β-cobalt aluminide by LDA → mean atomic volume 10.9 Å^3/atom
rock-salt scandium nitride, (001)-plane biaxial strain: +0.75% by r2SCAN (remark: without LO-TO splitting) → highest-frequency Γ mode without LO–TO splitting 317 cm⁻¹ [experimental value: ScN (Fm-3m): highest zone-centre phonon = 340.7 cm⁻¹ (film, spectroscopic ellipsometry)]